Computed values

According to r2SCAN, Cs2H6TeO6Cl2 (P21/c, no. 14) has a ΔEf of -1.3 eV per atom.

At the r2SCAN level, Hf3N2S (R3m, no. 160) shows a ΔEf of -1.6 eV per atom.

According to r²SCAN+D4, PSBr (Pbcm) has a ΔEf of -0.3 eV per atom.

At the r2SCAN level, Cs2ZnSiTe4 (C2) shows a ΔEf of -0.8 eV per atom.

According to r2SCAN, Al2C (Fm-3m, no. 225) has a ΔEf of 1.0 eV per atom.

At the r²SCAN+rVV10 level, CsP2 (P21/m, no. 11) (NSP calculation) shows a ΔEf of -0.5 eV per atom.

According to r2SCAN, MgAuScS3 (P3m1) has a ΔEf of -1.5 eV per atom.

At the r²SCAN+rVV10 level, LaGaSe2 (R-3m, no. 166) shows a ΔEf of -1.4 eV per atom.

According to r2SCAN, SrMg4Sn4 (P4/mmm, no. 123) has a ΔEf of -0.3 eV per atom.

At the r2SCAN level, Ba2CaGa (Cmmm) shows a ΔEf of -0.2 eV per atom.

At the r2SCAN level, barium titanium oxide (BaTiO3) (Pnma, no. 62) shows a ΔEf of -3.4 eV per atom. As measured, BaTiO3 (P4mm) has a formation enthalpy of -1660 kJ/mol (298 K, Barin's thermochemical tables).

At the r²SCAN+rVV10 level, CaCuI (P-3m1, no. 164) shows a ΔEf of -0.9 eV per atom.

At the PBE level, RhTa2Se5 (Cmcm, no. 63) shows a ΔEf of -0.7 eV per atom.

According to r2SCAN, norbergite (Mg3SiO4F2) has a ΔEf of -3.3 eV per atom.

According to r²SCAN+rVV10, cesium lithium yttrium bromide (Cs2LiYBr6) (Fm-3m, no. 225) has a ΔEf of -2.1 eV per atom.

At the r²SCAN+rVV10 level, NaLiPb2 (R-3m) shows a ΔEf of -0.3 eV per atom.